r²SCAN predicts that FeGaO₄ (space group P2₁/c) (remark: not the ground state) has a net moment of 0.50 μB per atom.

r²SCAN gives FeRh2Pt3 (space group P3m1) a net moment of 0.83 μB per atom.

AM05 predicts that CrSn2 (space group P6222) has a net moment of 1.16 μB per atom.

mBEEF predicts that UAu₂Si₂ (space group P4/nmm) (remark: not the ground state) has a net moment of 0.55 μB per atom.

GGA-PBEsol predicts that CoPt₂Pd (space group P4/mmm) (++−− spin pattern) has a net moment of 0.00 μB per atom.

LDA predicts that MnZn (space group P4/mmm) has a net moment of 1.52 μB per atom.

GGA-PBEsol gives Co₄NiCu₅ (space group Cm) ((100) plane strained biaxially by +2.4%, remaining dimensions unchanged) a net moment of 0.68 μB per atom.

GGA-PBEsol predicts that SrBaHfVO₆ (space group F-43m) (spin-polarized, FM) has a net moment of 0.10 μB per atom.

HSE06 gives HfFe₄Al₈ (space group I4/mmm) (at p = 10 GPa) a net moment of 0.56 μB per atom.

GGA-PBEsol gives CrRuIrGa (space group R3m) ([1-100] axis strained uniaxially by +2%) a net moment of 0.00 μB per atom.

N12 predicts that MnTiVTe₄ (space group Cm) (remark: not the ground state) has a net moment of 0.58 μB per atom.

rVV10 gives 1T-Gd2CCl2 (space group P-3m1) a net moment of 2.80 μB per atom.

HSE06 predicts that NiPd₄In (space group Cmmm) (at p = 1.5 GPa) has a net moment of 0.17 μB per atom.

GGA-PBEsol gives VFeCoNi (space group Pmmm) (remark: doubtful) a net moment of 0.44 μB per atom.

r2SCAN+D3(BJ) predicts that C2CuN2Se2 (space group C2/m) (at 1 GPa) (remark: doubtful) has a net moment of 0.07 μB per atom.

optB86b-vdW predicts that Al₄MnCu (space group P4/mmm) (same cell size and shape as Ti₄MnCu) has a net moment of 0.27 μB per atom.

HSE06 gives TaMnNiRh (space group I-4m2) (+1.5% uniaxial strain along [001], other dimensions held) (remark: doubtful: it relaxed to a cell whose proportions differ from the given one's by over 8%) a net moment of 0.00 μB per atom.

HSE06 gives FeMo (space group P4/nmm) (remark: not the ground state) a net moment of 1.31 μB per atom.

GGA-PBEsol gives MnB₂ (space group P6/mmm) ([0001] axis strained uniaxially by -1.2%) a net moment of 0.00 μB per atom. Experimentally, unstrained MnB2 (AlB2 type, P6/mmm) has a saturation moment per atom of 0.0633 μB.

r²SCAN gives AgTlCoCl4 (space group I-4) (spins parallel) a net moment of 0.43 μB per atom.

optPBE-vdW gives Co2Pd5Ni5 (space group C2/m) a net moment of 0.72 μB per atom.

r2SCAN+rVV10 predicts that Sc₂Ti₂CdSb (space group I4mm) has a net moment of 0.62 μB per atom.

HSEsol gives Co₆SnTeSe (space group I4mm) (spin-polarized, FM) a net moment of 0.69 μB per atom.

GGA-PBEsol predicts that CrFeRhGe (space group F-43m) has a net moment of 0.75 μB per atom. Experiment gives CrFeRhGe (alloy, Fm-3m) a saturation moment per atom of 0.725 μB (3 K, saturation magnetisation from M-H curve).